Lattice constant a: theory against experiment

Cs2HfF6 (P-3m1)
- experiment: 6.39 Å (diffraction)
- calculated, PBEsol: 6.325 Å
- calculated, LDA: 6.178 Å
- calculated, PBE: 6.477 Å

half-Heusler CuMgBi (F-43m)
- experiment: 6.256 Å (cubic fluorite-like)
- experiment: 6.269 Å (cubic)
- calculated, PBEsol: 6.336 Å

cubic perovskite CsCaCl3 (Pm-3m)
- experiment: 5.396 Å (perovskite)
- experiment: 5.399 Å (cubic perovskite, 260 K, neutron powder diffraction)
- calculated, r2SCAN: 5.411 Å
- calculated, PBEsol: 5.349 Å
- calculated, PBE: 5.464 Å

PbPdF4 (I4/mcm)
- experiment: 5.873 Å (KBrF4 type)
- calculated, HSE06: 5.938 Å
- calculated, PBE: 5.991 Å
- calculated, r2SCAN: 5.897 Å

GdAl2 (Fd-3m)
- experiment: 7.9 Å (powder)
- experiment: 7.906 Å (Cu2Mg type)
- calculated, PBE0: 7.898 Å
- calculated, PBEsol: 7.832 Å
- calculated, LDA: 7.754 Å

η-carbide-type Ti4Cu2O
- experiment: 11.435 Å (X-ray and neutron powder diffraction)
- experiment: 11.47 Å (E9_3)
- calculated, PBEsol: 11.3 Å
- calculated, r2SCAN: 11.39 Å

NaDyS2 (R-3m)
- experiment: 3.978 Å (α-NaFeO2 type, X-ray diffraction)
- experiment: 3.979 Å (powder, diffraction)
- calculated, PBE: 3.989 Å
- calculated, PBEsol: 3.931 Å

CeCu2Ge2 (I4/mmm)
- experiment: 4.17 Å (X-ray powder diffraction at room temperature)
- experiment: 4.143 Å (1.5 K, neutron powder diffraction)
- experiment: 4.172 Å (CeAl2Ga2 type)
- calculated, PBEsol: 4.104 Å
- calculated, PBE: 4.164 Å

LaPt2Ge2 (I4/mmm)
- experiment: 4.412 Å (CeAl2Ga2 type)
- calculated, PBEsol: 4.357 Å
- calculated, r2SCAN: 4.428 Å

TbFe2B2 (I4/mmm)
- experiment: 3.544 Å (ThCr2Si2 type, 298 K)
- calculated, PBEsol: 3.56 Å

LaCo4B (P6/mmm)
- experiment: 5.185 Å (CeCo4B type, 298 K)
- experiment: 5.172 Å (CeCo4B type, 298 K)
- calculated, PBEsol: 5.058 Å
- calculated, r2SCAN: 5.159 Å
- calculated, PBE: 5.137 Å

LuNi2 Laves phase (Fd-3m)
- experiment: 7.085 Å (C15 Cu2Mg type)
- calculated, PBEsol: 6.965 Å
- calculated, r2SCAN: 7.003 Å
- calculated, PBE: 7.083 Å

full-Heusler LiPd2Ge
- experiment: 6.01 Å (Heusler (L2_1A type), X-ray diffraction)
- calculated, LDA: 5.926 Å
- calculated, PBEsol: 5.991 Å
- calculated, PBE: 6.08 Å

C15 NbCr2 (Fd-3m)
- experiment: 6.99 Å (MgCu2 type)
- experiment: 6.98 Å (C15)
- calculated, PBEsol: 6.869 Å
- calculated, LDA: 6.815 Å
- calculated, PBE0: 6.87 Å

Li2ZnSi (P63/mmc)
- experiment: 4.246 Å (X-ray diffraction)
- calculated, r2SCAN: 4.186 Å

CsCl-type ZrZn
- experiment: 3.336 Å (CsCl type)
- calculated, PBEsol: 3.294 Å
- calculated, r2SCAN: 3.323 Å